First-principles data

When GeO4Zn2 (R-3) is measured, the band gap is 4.68 eV.
Q: What does DD-RSH-CAM with spin-orbit coupling give for willemite-type GeO₄Zn₂ (at the r²SCAN equilibrium geometry)?
A: The calculated minimum direct band gap is 6.22 eV.

Experimentally, CuSCN (rhombohedral beta-CuSCN, R3m) has a smallest direct gap of 3.84 eV (film, UV-vis absorption).
Q: What does r2SCANh give for CuSCN (Pbca)?
A: The calculated minimum direct band gap is 3.49 eV.

Task: estimate the HSEsol result for antifluorite K₂Se (Fm-3m).
Answer: calculated minimum direct band gap 3.13 eV

Task: estimate the PBE0 result for B₆P (R-3m).
Answer: calculated minimum direct band gap 4.20 eV